## Ta<sub>3</sub>SbSe<sub>10</sub> (P4mm)
DFT (PBE) results
V/N: 44 Å³ per atom

## Hf<sub>3</sub>ZrN<sub>4</sub> (Cmmm), under 1.5 GPa pressure
DFT (PBE) results
lattice constant a: 6.426 Å
unit-cell parameter b: 9.087 Å
cell parameter along the c axis: 3.210 Å
D<sub>calc</sub>: 12.10 g cm⁻³
mean nearest-neighbour (NN) spacing: 2.255 Å
shortest center-to-vertex distance in the N coordination polyhedron: 2.238 Å

## GeIn<sub>3</sub>SbS<sub>7</sub> (P3m1)
optB86b-vdW results
remark: doubtful: it includes the strain energy of another functional's geometry
ΔH<sub>f</sub>: -0.5 eV atom⁻¹

## cubic BAs (F-43m)
DFT (PBEsol) results
remark: without LO-TO splitting
ω<sub>max</sub>(Γ): 693 cm^-1
experimental value: highest zone-centre phonon 698 cm⁻¹ (zinc blende, single crystal, 294 K, Raman spectroscopy)

## layered perovskite Sr2MoO4 (I4/mmm), -2.4% uniaxial strain along [100]
DFT (PBEsol) results
cell parameter along the c axis: 12.93 Å
D<sub>calc</sub>: 5.839 g cm⁻³
mean nearest-neighbour (NN) spacing: 2.113 Å
shortest center-to-vertex distance in the Mo coordination polyhedron: 1.893 Å
first-shell Mo bond distance (max.): 2.112 Å
mean transverse strain ε<sub>trans</sub>: 0.531 %
experimental value: unstrained Sr2MoO4 (I4/mmm): a = 3.918, c = 12.854 Å (powder X-ray diffraction)

## PdNi<sub>3</sub>Si<sub>4</sub> (Pm), +3.6% strain applied along the [001] axis
TPSS results
electronic density of states near the Fermi level (within about 0.2 eV): 0.325 states/eV per atom

## Pb<sub>4</sub>S<sub>3</sub>Se (R-3m), -1.6% strain applied along the [0001] axis
DFT (LDA) results
remark: without LO-TO splitting
ω<sub>max</sub>(Γ): 235 cm^-1

## rock-salt RbBr (Fm-3m), +2% biaxial strain in the (001) plane
DFT (PBE) results
remark: without LO-TO splitting
ω<sub>max</sub>(Γ): 82 cm^-1
experimental value: RbBr (Fm-3m): highest zone-centre phonon 88 cm⁻¹ (film, far-infrared transmission)